Compound, Symmetry, System, Theory, Remark, Highest-frequency Γ mode without LO–TO splitting [cm⁻¹], experimental value
CaMg, "Pm-3m, No. 221", using the CaZn cell parameters, HSE, without LO-TO splitting, 264, -
VSn2Se6, "R-3, No. 148", -, HSE06+D3(BJ), not the ground state; doubtful; without LO-TO splitting, 243, -
AuRh3, "P-6m2, No. 187", -, PET-OMat-S (machine-learned potential), without LO-TO splitting, 224, -
CdCN2, "R-3m, No. 166", under +1.2% shear between [11-20] and [1-100], r²SCAN+D3(BJ), without LO-TO splitting, 2053, -
rock-salt ZrC, Fm-3m, "+2% uniaxial strain along [111], other dimensions held", CHGNet 0.3.0 (machine-learned potential), without LO-TO splitting, 247, "unstrained ZrC (Fm-3m): zone-centre TO phonon 13 THz (zone-centre optical mode, TO and LO not distinguished)"
CaYC4, "Cmmm, No. 65", -, PET-OMat-S (machine-learned potential), without LO-TO splitting, 1767, -
K3H2F, "Immm, No. 71", pressurized to 3 GPa, r²SCAN, without LO-TO splitting, 803, -
Sr2CaPbTe4, "P2/m, No. 10", -, GGA-PBEsol, without LO-TO splitting, 175, -
Sr2AuSb, "P4/mmm, No. 123", -, PET-OMat-S (machine-learned potential), without LO-TO splitting, 136, -
Ag2CdSiSSe3, Cm, +1% biaxial strain in the (001) plane, SevenNet-0 (machine-learned potential), without LO-TO splitting, 434, -
LaMoN3, "Ama2, No. 40", using the YMoN3 cell parameters, HSE, without LO-TO splitting, 1003, -
ScIn2AlN4, "Cmmm, No. 65", -, r²SCAN, without LO-TO splitting, 668, -
HfSc2B6, "P6/mmm, No. 191", -, HSE12, without LO-TO splitting, 849, -
BaPd2, "P6/mmm, No. 191", -, HSE, without LO-TO splitting, 186, -
ZrHfSe2Te2, "P2/m, No. 10", using the ZrTiSe2Te2 cell parameters, rVV10, without LO-TO splitting, 227, -
CoSi, "Immm, No. 71", -, GFN1-xTB (tight binding), without LO-TO splitting, 478, "CoSi (B20 cubic, P213): highest zone-centre phonon 423.4 cm⁻¹ (single crystal, 40 K, inelastic neutron scattering)"
Hg2SeTe, "R3m, No. 160", -, Stillinger-Weber (force field), without LO-TO splitting, 208, -
Ti2HfCN2, "I4/mmm, No. 139", -, PET-OMAD-S (machine-learned potential), without LO-TO splitting, 668, -
AlB3P2Sb2, "Cmm2, No. 35", pressurized to 3 GPa, PET-MAD-S 1.6 (machine-learned potential), without LO-TO splitting, 658, -
Co6Zn3Si2Ge, "Cmmm, No. 65", -, SevenNet-0 (machine-learned potential), without LO-TO splitting, 355, -
InAl3P3Sb, "P3m1, No. 156", -, MACE-MPA-0 (machine-learned potential), without LO-TO splitting, 431, -
BeCdHg3S5, "R3m, No. 160", -, SevenNet-l3i5+D3(BJ) (machine-learned potential), without LO-TO splitting, 577, -
YSeI, "Pmmn, No. 59", biaxially strained by -3% in the (001) plane, MACE-MPA-0+D3(BJ) (machine-learned potential), without LO-TO splitting, 231, -
Ta2O5, Cmmm, -, GGA-PBEsol, without LO-TO splitting, 855, -